1. Re$_{3}$Te$_{2}$Se$_{2}$Br, two-dimensional (2D) nanosheet: HSE06@PBE calculated energy band gap 1.50 eV
2. rhombohedral PbSi$_{9}$ [R3m, #160], 6 GPa: GFN1-xTB (tight binding) cell volume per atom 22.1 Å³/atom
3. alpha-magnesium, ε$_{biax}$ = -1% in the (0001) plane: RPBE average DOS within approximately ±0.2 eV of the Fermi level 0.403 states/eV per atom, average v$_{F}$ 9.680 10⁵ m/s
4. orthorhombic Co$_{3}$Ag [Pmmm, #47]: r2SCAN net magnetization 1.41 Bohr magnetons per atom
5. monoclinic Pt$_{2}$Ni$_{2}$SiGe$_{3}$ [Pm, #6]: PBEsol ΔE$_{f}$ -0.48 eV per atom
6. cubic K$_{2}$PbCuCl$_{6}$ [Fm$\bar{3}$m, #225], 1.5 GPa: PBEsol (remark: doubtful) average DOS within approximately ±0.2 eV of the Fermi level 0.151 states/eV per atom
7. germanium telluride, two-dimensional (2D) nanosheet: PBE softest optical mode frequency at q = 0 (negative if unstable) 57.79 cm⁻¹
8. Cs4LiFeBr8 [P4/mmm], +4.5% biaxial strain in the (001) plane: PBEsol cell volume per atom 44.9 Å³/atom
9. 2H-SiGe: r2SCAN calculated min. direct gap 0.783 eV
10. tetragonal Sr$_{2}$ZrTiO$_{6}$ [I4/m, #87], ε$_{biax}$ = -3% in the (110) plane: PBEsol cell volume per atom 12.2 Å³/atom
11. trigonal InAs$_{2}$AlN$_{4}$ [P3m1, #156]: PBE average DOS within approximately ±0.2 eV of the Fermi level 0.113 states/eV per atom
12. A-type lanthanum oxide, ε$_{biax}$ = -2% in the (0001) plane: HSE06@PBE calculated energy band gap 5.74 eV; vs measured: unstrained La2O3 (P-3m1): band gap 6.0 eV
13. trigonal VNbCN [P3m1, #156], ε$_{biax}$ = +3% in the (11$\bar{2}$0) plane: PBE out-of-plane strain ε$_{⊥}$ for the (11$\bar{2}$0) orientation -1.690 %
14. SnGeSe4 [P21/c]: PBEsol (remark: doubtful) average DOS within approximately ±0.4 eV of the Fermi level 0.232 states/eV per atom
15. NiAs-type SnCu, -3% [0001] uniaxial strain: PBEsol calculated energy band gap 0.00 eV
16. orthorhombic B$_{5}$N$_{2}$P$_{3}$ [Imm2, #44], ε$_{biax}$ = +1% in the (010) plane: PBE largest B–ligand distance in the first coordination shell 1.950 Å, out-of-plane strain ε$_{⊥}$ for the (010) orientation -0.266 %
17. cubic Mn$_{3}$Ga [Pm$\bar{3}$m, #221]: AM05 (remark: doubtful: it includes the strain energy of another functional's geometry) ΔE$_{f}$ 0.02 eV per atom
18. hexagonal cadmium selenide [P6$_{3}$mc, #186]: PBE (remark: doubtful: it includes the strain energy of another functional's geometry) ΔE$_{f}$ -0.61 eV per atom; vs measured: CdSe (α, P63mc): formation enthalpy -146.8 kJ/mol (298.15 K, Knudsen/torsion effusion)
19. tetragonal PtCoNi$_{2}$Si$_{8}$ [P4mm, #99]: PBE cell volume per atom 13.9 Å³/atom
20. Ba2TiMoO6 [P4/mmm]: PBE (remark: doubtful: it includes the strain energy of another functional's geometry) ΔE$_{f}$ -2.74 eV per atom
21. monoclinic hafnium oxide [C2/m, #12]: SevenNet-l3i5 (machine-learned potential) cell volume per atom 14.7 Å³/atom; vs measured: HfO2 (P21/c): volume 11.53 Å³/atom (diffraction)
22. monoclinic GeSi$_{2}$O$_{6}$ [C2, #5], +1.5% (001) biaxial strain, out-of-plane dimension fixed: PBE avg. NN distance r$_{NN}$ 1.646 Å, min. Si–1NN distance 1.628 Å, largest Si–ligand distance in the first coordination shell 1.637 Å
23. tetragonal Sn$_{3}$Si$_{2}$C [I$\bar{4}$m2, #119]: LDA softest optical mode frequency at q = 0 (negative if unstable) 58.10 cm⁻¹
24. TaW3Mo3 [Cm]: PBE ΔE$_{f}$ -0.05 eV per atom